Simulation summary

Calculations on monoclinic AlGa<sub>3</sub>O<sub>6</sub> (space group Cm, #8) (P = 8 GPa) with SevenNet-0+D3(BJ) (machine-learned potential) yield a V/N of 10.0 Å^3/atom. With PBE, we obtain for hexagonal Cd<sub>3</sub>VNd<sub>3</sub>Lu<sub>5</sub> (space group P6<sub>3</sub>mc, #186) a V/N of 27.6 Å^3/atom. With PET-OMAD-S (machine-learned potential), we obtain for ZrTiSe4 (space group P-4m2) (at 2 GPa) a V/N of 21.5 Å^3/atom. Experiment gives ZrTiSe4 (P2/m) at ambient pressure a volume of 23.13 Å³/atom (diffraction). Calculations on rhombohedral BiTi<sub>2</sub>LaO<sub>6</sub> (space group R32, #155) with r2SCAN yield a V/N of 12.2 Å^3/atom. With EAM (force field), we obtain for hexagonal PdCo<sub>3</sub> (space group P-6m2, #187) a V/N of 12.2 Å^3/atom. Calculations on spinel CdAl2S4 (space group Fd-3m) with SevenNet-0+D3(BJ) (machine-learned potential) yield a V/N of 19.3 Å^3/atom. As measured, CdAl2S4 (I-4) has a volume of 22.82 Å³/atom (diffraction). With PET-OMAD-S (machine-learned potential), we obtain for tetragonal TeMoO<sub>6</sub> (space group P4/mmm, #123) a V/N of 14.3 Å^3/atom. Calculations on cubic CaY<sub>2</sub>Se<sub>4</sub> (space group Fd-3m, #227) with PBE yield a V/N of 31.1 Å^3/atom. With PBEsol, we obtain for rhombohedral Cd<sub>5</sub>S<sub>2</sub>SeTe<sub>2</sub> (space group R3m, #160) (-0.75% [0001] uniaxial strain) a V/N of 28.9 Å^3/atom. With CHGNet 0.3.0 (machine-learned potential), we obtain for orthorhombic Ga<sub>3</sub>In<sub>2</sub>P<sub>2</sub>As<sub>3</sub> (space group Imm2, #44) (-4.5% [001] uniaxial strain) a V/N of 24.4 Å^3/atom. Calculations on tetragonal GaCuFeCr (space group P4mm, #99) with PBE yield a V/N of 13.1 Å^3/atom. Calculations on orthorhombic TiSiO<sub>4</sub> (space group Cmmm, #65) (P = 5 GPa) with rigid-ion Morse (force field) yield a V/N of 9.2 Å^3/atom. With PBEsol, we obtain for orthorhombic Cd<sub>4</sub>IrSr (space group Pmma, #51) (+1.5% (001) biaxial strain) a V/N of 23.3 Å^3/atom. Calculations on orthorhombic NiCoFeCr (space group Pmm2, #25) with MACE-MPA-0 (machine-learned potential) yield a V/N of 11.2 Å^3/atom. With PBE+D3(BJ), we obtain for matlockite-type CaHBr (+1% (001) biaxial strain) a V/N of 18.9 Å^3/atom. Experimentally, unstrained CaHBr (P4/nmm) has a volume of 19.62 Å³/atom (diffraction). Calculations on hexagonal SnGe (space group P6<sub>3</sub>/mmc, #194) with GFN1-xTB (tight binding) yield a V/N of 21.4 Å^3/atom. With PBE, we obtain for monoclinic Ni<sub>5</sub>FeO<sub>6</sub> (space group C2/m, #12) (+2% (001) biaxial strain) (remark: not the ground state) a V/N of 9.7 Å^3/atom. With PBE, we obtain for tetragonal AuAs<sub>3</sub> (space group P4/mmm, #123) a V/N of 21.0 Å^3/atom. With PET-OMAD-S (machine-learned potential), we obtain for orthorhombic IrPd<sub>5</sub>GeSi<sub>2</sub> (space group Amm2, #38) (-1.5% (010) biaxial strain) a V/N of 14.1 Å^3/atom. With PBE, we obtain for tetragonal Al<sub>2</sub>LuScO<sub>6</sub> (space group I-42m, #121) a V/N of 9.7 Å^3/atom. Calculations on monoclinic Al<sub>7</sub>Ag (space group C2/m, #12) (P = 3 GPa) with EAM (force field) yield a V/N of 16.1 Å^3/atom. With PET-OMat-S (machine-learned potential), we obtain for tetragonal Ru<sub>2</sub>NbTa (space group P4/mmm, #123) (+3% (100) biaxial strain) a V/N of 16.7 Å^3/atom. With PBEsol, we obtain for orthorhombic CaSr<sub>2</sub>F<sub>6</sub> (space group Immm, #71) a V/N of 15.0 Å^3/atom. With EAM (force field), we obtain for CuAl2-type NiZr<sub>2</sub> (+1.6% (001) biaxial strain) a V/N of 18.0 Å^3/atom. In experiments on unstrained NiZr2 (I4/mcm), the volume is 18.47 Å³/atom (diffraction).